| Crystal | Symmetry | System | Method | Remark | Result | experimental value |
|---|---|---|---|---|---|---|
| Fe5Ti4Sb4 | P-43m, no. 215 | - | r2SCAN | the magnetic order is undecided | largest atomic moment 2.65 μB; magnetisation 0.28 T; size of the spin polarisation at Fermi level 49 %; lead of parallel spins over the best other order -1 meV per magnetic atom | - |
| BeCo3Ti3B2 | P-62m, no. 189 | - | PBEsol | - | net moment 0.00 μB per atom | - |
| CsCl-type PbLi | - | - | r2SCAN | - | mean ε2 of the transitions between bands from 800 to 2500 nm 10.7; mean absorption of a small sphere in water from 700 to 1350 nm 0.4 μm² per μm³; mean absorption of a small sphere in water from 400 to 700 nm 6.4 μm² per μm³ | - |
| beryllium telluride(110) surface | F-43m, no. 216 | - | r2SCAN | - | surface energy 0.45 J/m² | - |
| calcium orthostannate | Pbam, no. 55 | - | r2SCAN | - | density 4.79 g/cm³; energy above competing phases -26 meV/atom; cohesive energy 5.42 eV/atom | - |
| Al4ZnTi2Mg | Pmmm, no. 47 | - | r2SCAN | - | bulk modulus 102 GPa | - |
| ScGa2 | Imma | spin-orbit: if heavy | r2SCAN | - | resistivity at 300 K of a square wire 8 nm wide in r2SCAN, with any correction for spin-orbit coupling 29.2 μΩ cm | - |
| NiCsO2 | P-1, no. 2 | temperature: 300 | r2SCAN+U | without scattering by spins | lattice thermal conductivity in its best direction at 300 K by the Boltzmann equation in r2SCAN+U 10.15 W/(m K); mean lattice thermal conductivity with one isotope of each element at 300 K by the Boltzmann equation in r2SCAN+U 4.27 W/(m K); lattice thermal conductivity along a at 300 K by the Boltzmann equation in r2SCAN+U 0.87 W/(m K); lattice thermal conductivity along b at 300 K by the Boltzmann equation in r2SCAN+U 1.30 W/(m K); lattice thermal conductivity along c at 300 K by the Boltzmann equation in r2SCAN+U 10.15 W/(m K) | - |
| LuCu6Ta7O22 | R-3 | - | r2SCAN+U | - | net moment 0.00 μB per atom | - |
| Ti5Al4MgN10 | P3m1, no. 156 | spin-orbit: if heavy | r2SCAN with the coupling to phonons | - | Sommerfeld coefficient γ in r2SCAN, with any correction for spin-orbit coupling 24.09 mJ/(mol K²) | - |
| Cd2AsI | I-42d, no. 122 | - | HSE06 | - | theoretical band gap 1.52 eV | - |
| Zr4AsN4Br2 | R-3m, no. 166 | - | r2SCAN+D4 | - | density 5.71 g/cm³; states at Fermi level 0.131 per eV per atom | - |
| Cd5Se4S | P3m1 | - | HSE06 | - | theoretical least direct gap 1.57 eV | - |
| Ga3ScLu2O9 | P63cm, no. 185 | - | r2SCAN | - | bulk modulus 190 GPa | - |
| CuDyO3 | Pnma, no. 62 | - | r2SCAN+U+rVV10 with independent particles and r2SCAN+U+rVV10's gap | - | spread of the onset of absorption between polarisations 0.07 eV; electronic permittivity by independent particles 11.02 | - |
| Mn5SiB2 | I4/mcm, no. 140 | - | r2SCAN | - | net moment 1.21 μB per atom | saturation moment per atom 0.7662 μB (polycrystal, 5 K, SQUID magnetometry) |
| Na4Li2GeSbS2 | I4/mmm | - | vdW-DF3-opt2 | - | volume 20.7 Å³ per atom | - |
| In2GaSiS3 | P-3m1 | - | r2SCAN with independent particles and HSE06's gap, where absorption reaches 1 per μm | 0.43 eV above the gap | photon energy at which absorption reaches 1 per μm 1.83 eV | - |
| alphaII-vanadyl phosphate | - | carriers: holes | full matrix elements in PBEsol, on HSE06's bands | - | hole mobility from full matrix elements 1 cm²/(V s) | - |
| TaSn2Pb4AsO13(111) surface | C2, no. 5 | - | r2SCAN | - | surface energy 0.93 J/m² | - |
| ThNd8 | I4/mmm, no. 139 | - | r2SCAN with the coupling to phonons | - | Sommerfeld coefficient γ in r2SCAN 53.36 mJ/(mol K²) | - |
| orthorhombic indium monosulfide | Pnnm, no. 58 | - | HSE06+D3 | - | energy of formation -0.66 eV per atom | formation enthalpy -32 kcal/mol (298 K) |
| TlGe2PTe4 | R3m | - | r2SCAN | - | energy of formation 0.00 eV per atom | - |
| PrCuIn | P-62m | - | r2SCAN | - | density 7.74 g/cm³; energy above competing phases -3 meV/atom; states at Fermi level 0.61 per eV per atom | - |
| Ga2ZnGeN4 | I-42m, no. 121 | temperature: 300, grain: 20 | Boltzmann equation in r2SCAN | - | mean lattice thermal conductivity at 300 K by the Boltzmann equation in r2SCAN 88.60 W/(m K); lattice thermal conductivity in its worst direction at 300 K by the Boltzmann equation in r2SCAN 86.93 W/(m K); ratio of the best direction's lattice thermal conductivity to the worst's at 300 K by the Boltzmann equation in r2SCAN 1.06; mean width of the phonons, as a share of their frequency, at 300 K by the Boltzmann equation in r2SCAN 0.39 %; share of the lattice thermal conductivity that is tunnelling between modes at 300 K by the Boltzmann equation in r2SCAN 0.20 %; mean lattice thermal conductivity in r2SCAN at 300 K in grains of 20 nm 11.1 W/(m K) | - |
| InAu3O6 | R-3m, no. 166 | temperature: 900, bands: hse06, carriers: electrons, doping: 19 | phonons at Γ and the response to a field (r2SCAN) | - | static permittivity, as AMSET was given it 7.5; polar phonon's effective energy 33 meV | - |
| BiSb | Fm-3m | - | r2SCAN+rVV10 | - | net moment 0.00 μB per atom | - |
| aluminum nitride | P6122, no. 178 | - | HSE06, on the structure from r2SCAN | - | electronic permittivity in HSE06 3.53 | AlN (P63mc): electronic permittivity 4.6 |
| PtOsZr2Sb2 | P-4m2, no. 115 | - | r2SCAN | - | bulk modulus 154 GPa | - |
| Bi2SnCo3Zr3Li | P3m1, no. 156 | - | r2SCAN+rVV10 | - | bulk modulus 133 GPa | - |
| AlFe8 | I4/mmm, no. 139 | - | r2SCAN | - | volume 11.9 Å³ per atom | - |
| cuprous aluminate | P63/mmc, no. 194 | - | r2SCAN+U | - | density 5.12 g/cm³; energy above competing phases -43 meV/atom | CuAlO2 (delafossite, R-3m): density 5.06 g/cm³ |